Calculated properties

Compound	Symmetry	Case	experiment	Method	Result
Ba2CdCaSe4	#10	constrained to the Ba2SrCaSe4 lattice	-	GGA-PBEsol	calculated band gap 1.2 eV
KGaO2	#194	-	-	GGA-PBEsol	static dielectric constant 12
MgPbCdSnTe4	P2/m	-	-	SevenNet-0 (machine-learned potential)	shear modulus (Hill average) 17.89 GPa; Young's modulus (Hill average) 47.22 GPa; highest zone-centre vibration of the computed cell 173.8 cm⁻¹; energy of mixing from Pb2CdSnTe4 and Mg2CdSnTe4 in the P2/m structure 0.446 meV/atom; Poisson's ratio (Hill average) 0.320; longitudinal speed of sound in a polycrystal 3.208 km/s
TlCu3O2	#3	-	-	r²SCANh	calculated band gap 0.8 eV
CaAuGaAl2	#107	-	-	r²SCAN	resistivity times mean free path, ρλ (along c) 14.23 10⁻¹⁶ Ω m²
K2Na2OSe	#99	biaxially strained by +1.6% in the (100) plane	-	DD-r²SCANH	calculated smallest direct gap 3.968 eV
KAg3SnSe4	#215	-	-	r²SCAN+D3(BJ)-ATM	formation energy -0.4 eV per atom
zinc-blende ZnS	F-43m	-1% biaxial strain in the (110) plane	unstrained ZnS (sphalerite, F-43m): band gap = 3.6 eV	GW (G0W0 from HSE06)	calculated smallest direct gap 3.906 eV
Mg2Hg2S3Se	#160	biaxially strained by -3% in the (11-20) plane	-	HSE	lattice constant a 4.088 Å; lattice constant c 39.23 Å; density 5.330 g/cm³; mean distance to the nearest neighbour 2.476 Å; shortest distance from Mg to its first shell of neighbours 2.424 Å; longest distance from Mg to its first shell of neighbours 2.548 Å
epsilon-Ti2N	#136	+1.5% [110] uniaxial strain	-	r²SCAN	calculated band gap 0.0 eV
rock-salt CdS	Fm-3m	-	CdS (F-43m): volume = 24.81 Å³/atom (diffraction)	MS-B86bl	volume 21 Å³ per atom
In3AlN3P	P3m1	-	-	GGA-PBEsol	volume 16 Å³ per atom